{"formula": "HgAgTlBr4", "sg": "P21/m", "xc": "r²SCAN+rVV10", "Hg–Br nearest-neighbor distance [angstrom]": 2.55, "Ag–Br nearest-neighbor distance [angstrom]": 2.57, "Tl–Br nearest-neighbor distance [angstrom]": 3.27}
{"formula": "Ba2Cu3O4Cl2", "sg": "I4/mmm", "xc": "HSE06", "maximum absolute site-projected moment within Cu spheres [Bohr magnetons]": 0.72, "experiment": "ordered moment 0.61 μB (for Cu, the larger of two copper sites' nearly equal moments, at 5 K, by neutron diffraction, on a powder)"}
{"formula": "orthorhombic VCrO4", "xc": "r²SCAN with spin–orbit coupling", "orbital magnetic moment of chromium with spins along the a axis [Bohr magnetons]": -0.028, "orbital magnetic moment of chromium with spins along the b axis [Bohr magnetons]": -0.027}
{"formula": "Zn3La3SbSi2O14", "sg": "P321", "xc": "r²SCAN", "main component V_zz of the EFG tensor at La [×10²¹ V/m²]": -12.4, "EFG asymmetry parameter η at the La site": 0.66, "abs(C_Q) for La [MHz]": 61.9, "highest nuclear quadrupole resonance frequency of lanthanum [MHz]": 12.6, "main component V_zz of the EFG tensor at Zn [×10²¹ V/m²]": -7.10, "EFG asymmetry parameter η at the Zn site": 0.15}
{"formula": "Sr2SnSi", "sg": "Amm2", "xc": "r²SCAN", "remark": "metallic, and in good metals electrons carry most of the heat", "ratio of bulk to shear moduli (K/G)": 1.45, "speed of longitudinal sound waves [km s⁻¹]": 4.29, "sound velocity v_T (shear mode) [km s⁻¹]": 2.57, "v_m [km s⁻¹]": 2.85, "Debye temp. [K]": 269, "minimum lattice contribution to the thermal conductivity [W/mK]": 0.53}
{"formula": "SnScRbBr6", "sg": "P312", "xc": "r²SCAN+rVV10", "average Bader volume per Rb atom [Å3]": 29.4, "average Bader volume per Sc atom [Å3]": 10.5, "average Bader volume per Sn atom [Å3]": 23.4, "average Bader volume per Br atom [Å3]": 41.8}
{"formula": "Mn3Cs2Te4", "sg": "Ibam", "xc": "r²SCAN+rVV10 shifted to the HSE06 gap", "zero-frequency electronic refractive index": 2.32, "high-frequency relative permittivity": 5.38, "index of refraction at 589 nm": 2.48, "Δn (long-wavelength limit)": 0.060, "birefringence at 589 nm": 0.082, "Abbe number (ν_d)": 9.4}
{"formula": "La6AsP2Te3", "sg": "C2/m", "xc": "r²SCAN+rVV10", "density of states at the Fermi level [per eV per atom]": 0.43}
{"formula": "Mo4Ta5Hf", "sg": "P4/mmm", "xc": "r²SCAN", "incompressibility [GPa]": 207}
{"formula": "PdAgLiBr6", "sg": "P-31c", "xc": "r²SCAN+rVV10", "main component V_zz of the EFG tensor at Br [×10²¹ V/m²]": 53.3, "EFG asymmetry parameter η at the Br site": 0.42, "abs(C_Q) for Br [MHz]": 398, "highest nuclear quadrupole resonance frequency of bromine [MHz]": 205}
{"formula": "Ga3Rh2RuMg3", "sg": "P-62m", "case": "99Ru Mössbauer spectroscopy", "xc": "r²SCAN", "δ(Ru) relative to metallic Ru [mm/s]": -0.37, "Ru quadrupole coupling constant [mm/s]": -0.41, "main component V_zz of the EFG tensor at Ru [×10²¹ V/m²]": -5.35, "EFG asymmetry parameter η at the Ru site": 0.00}
{"formula": "Co2ZnGa", "sg": "P4/mmm", "xc": "r²SCAN", "unscreened plasma energy of the conduction electrons [eV]": 3.95, "lowest principal unscreened plasma frequency [eV]": 3.87, "lowest-energy plasmon [eV]": 16.13, "solar absorptance α_s (opaque) [%]": 45, "luminous transmittance T_lum for a 10 nm thin film [%]": 23, "width of the hyperbolic frequency range [eV]": 0.00}
{"formula": "AsHS2", "sg": "Pna21", "xc": "r²SCAN+rVV10", "hole effective mass along c [m₀]": 1.5, "b-axis hole mass m_h,b [m₀]": 2.2, "hole effective mass along a [m₀]": 7.2}
{"formula": "Be8Na5RbO11", "sg": "P-1", "xc": "r²SCAN", "Be–O nearest-neighbor distance [angstrom]": 1.53, "Na–O nearest-neighbor distance [angstrom]": 2.28, "Rb–O nearest-neighbor distance [angstrom]": 2.77}
{"formula": "4H hexagonal perovskite CrBaO3", "xc": "r²SCAN+U", "main component V_zz of the EFG tensor at Cr [×10²¹ V/m²]": -0.12, "EFG asymmetry parameter η at the Cr site": 0.00, "abs(C_Q) for Cr [MHz]": 0.448, "highest nuclear quadrupole resonance frequency of chromium [MHz]": 0.224}
{"formula": "SnAl2Ru3", "sg": "P4/mmm", "xc": "r²SCAN", "lightness in the CIE L*a*b* color space": 68, "a*": -4, "CIELAB b*": -9, "C* (CIELAB color)": 10}